DFT results

As measured, SiO2 (P42/mnm) has a volume of 7.75 Å³/atom (diffraction). Calculations on stishovite (SiO2) with LDA yield a volume of 7.7 Å³/atom.
Calculations on rhombohedral ZrHfCN (R3m, No. 160) with LAK yield a volume of 12.5 Å³/atom.
With MACE-MPA-0 (machine-learned potential), we obtain for monoclinic KCoSe2 (C2/c, No. 15) (remark: not the ground state) a volume of 26.6 Å³/atom.
As measured, K2Te (Fm-3m) has a volume of 46.50 Å³/atom (diffraction). With r2SCAN+D4, we obtain for K2Te (Fm-3m) a volume of 45.2 Å³/atom.
Calculations on trigonal Ta2Nb3MoC6 (P3m1, No. 156) with PBEsol yield a volume of 10.8 Å³/atom.
Experimentally, HfO2 (P21/c) has a volume of 11.53 Å³/atom (diffraction). With vdW-DF-C09, we obtain for ferroelectric orthorhombic HfO2 a volume of 11.0 Å³/atom.
With EAM (force field), we obtain for cubic FePtPd2 (Fm-3m, No. 225) a volume of 13.7 Å³/atom.
Calculations on Nd2Fe14Ga3C2 (C2/m) with PBE yield a volume of 13.1 Å³/atom.
Calculations on Mg4As2O9 (P-3) (P-3 order with 67% unlike pairs) with PBE yield a volume of 10.2 Å³/atom.
Experimentally, ZnSe (F-43m) has a volume of 22.55 Å³/atom (diffraction). Calculations on ZnSe with PBE+D3(BJ) yield a volume of 22.6 Å³/atom.
With PET-OMAD-S (machine-learned potential), we obtain for tetragonal LaPdGa6 (P4/mmm, No. 123) (-1.2% (110) biaxial strain) a volume of 18.5 Å³/atom.
Calculations on trigonal NbWMo (P3m1, No. 156) (-2% (0001) biaxial strain) with PBEsol yield a volume of 15.8 Å³/atom.
Calculations on orthorhombic FeGeSi3 (Pnma, No. 62) with PBE yield a volume of 15.3 Å³/atom.
Calculations on CsCl-type TaW with PBE yield a volume of 17.1 Å³/atom.
With rSCAN, we obtain for half-Heusler ScPdSb (F-43m, No. 216) a volume of 21.3 Å³/atom.
Calculations on trigonal TiTaAlC (P-3m1, No. 164) (+1.5% (0001) biaxial strain) with PET-OMat-S (machine-learned potential) yield a volume of 14.6 Å³/atom.
Calculations on trigonal HgCd2S2Se (P3m1, No. 156) (-0.8% (0001) biaxial strain) with PET-OMat-S (machine-learned potential) yield a volume of 27.4 Å³/atom.
Measurements on NbSi2 (P6222) find a volume of 14.60 Å³/atom (diffraction). With vdW-DF, we obtain for C11b NbSi2 a volume of 15.4 Å³/atom.
Calculations on orthorhombic Ge2BiSb3Se8 (C222, No. 21) with PET-OMAD-S (machine-learned potential) yield a volume of 25.7 Å³/atom.
Experiment gives PbTiO3 (P4mm) a volume of 12.68 Å³/atom (298 K, diffraction). Calculations on cubic PbTiO3 (Pm-3m) (started as Pm-3m) with LDA yield a volume of 11.7 Å³/atom.
Calculations on orthorhombic ordered In0.5Ga0.5As (Aem2, No. 39) (-1% strain applied along the [001] axis) with revPBE yield a volume of 27.7 Å³/atom.
In experiments on BiFeO3 (R3c), the volume is 12.48 Å³/atom (diffraction). Calculations on rhombohedral BiFeO3 with PBE yield a volume of 12.8 Å³/atom.
With WC, we obtain for orthorhombic InAgO (Cmme, No. 67) (at 9 gigapascals) a volume of 15.9 Å³/atom.
With PBEsol, we obtain for tetragonal Tl2Te5 (I4/m, No. 87) a volume of 33.4 Å³/atom.
Calculations on orthorhombic VTa2NbO8 (Pmmm, No. 47) with PBEsol yield a volume of 11.4 Å³/atom.
Measurements on WSi2 (I4/mmm) find a volume of 13.48 Å³/atom (diffraction). With PBE, we obtain for hexagonal WSi2 (P6/mmm, No. 191) a volume of 14.1 Å³/atom.
With GFN1-xTB (tight binding), we obtain for trigonal ordered Si0.5Ge0.5 (P-3m1, No. 164) (-1.2% (0001) biaxial strain) a volume of 22.7 Å³/atom.
With PET-OMat-S (machine-learned potential), we obtain for cubic In2NiAg (F-43m, No. 216) a volume of 18.6 Å³/atom.
Calculations on orthorhombic Fe2Pt3Pd3 (Cmmm, No. 65) (at 20 gigapascals) with EAM (force field) yield a volume of 12.9 Å³/atom.
With PBE+D3(BJ), we obtain for hexagonal TaWMo2Se8 (P-6m2, No. 187) (-1% (11-20) biaxial strain) a volume of 19.8 Å³/atom.
Calculations on cubic perovskite CsCdF3 with CHGNet 0.3.0+D3(BJ) (machine-learned potential) yield a volume of 18.5 Å³/atom.
With MACE-MPA-0 (machine-learned potential), we obtain for monoclinic Ge2Sb2SeTe4 (Cm, No. 8) a volume of 32.0 Å³/atom.